Task: estimate the GGA-PBEsol result for PbAs2O6 in No. 162.
Answer: softest optical mode frequency at q = 0 (negative if unstable) 84.69 cm^-1, mean phonon thermal conductivity κph at a temperature of 300 K 7.198 W/m·K, κL perpendicular to c at 300 K 9.387 W/m·K, κL along the c axis at 300 K 2.818 W/m·K and orientation-averaged phonon thermal conductivity at 300 K for isotopically pure material 7.213 W/m·K

Q: What does HSE06+D3(BJ) give for tin(IV) sulfide in No. 166 (+3% [1-100] uniaxial strain)?
A: The cell volume per atom is 22.1 A^3/atom.

Q: What does optPBE-vdW give for Cu2Al2Se3S in No. 6?
A: The cell volume per atom is 26.2 A^3/atom.

Q: What does HSE06 give for AlB2N3 in No. 156?
A: The calculated bandgap is 4.40 eV.

Q: What does SCAN give for PtCoO2 delafossite ((0001) plane strained biaxially by +2.4%, remaining dimensions unchanged)?
A: The calculated bandgap is 0.00 eV.
In experiments on unstrained PtCoO2 (delafossite 3R, R-3m), the band gap is 0 eV (metallic, no gap).

Q: What does SOGGA give for AgZrZn2 in No. 123?
A: The softest optical mode frequency at q = 0 (negative if unstable) is 121.0 cm^-1.

Task: estimate the r²SCAN result for CaLa2SnO6 in R3.
Answer: hole conductivity effective mass (directional harmonic mean) 1.433 m0, GH 54.13 GPa, Hill Young's modulus EH 138.8 GPa, elastic stiffness constant C11 237.7 GPa and elastic stiffness constant C12 115.9 GPa

Q: What does SevenNet-l3i5+D3(BJ) (machine-learned potential) give for SICl in P1 (on the lattice of SeICl)?
A: The softest optical mode frequency at q = 0 (negative if unstable) is 34.92 cm^-1.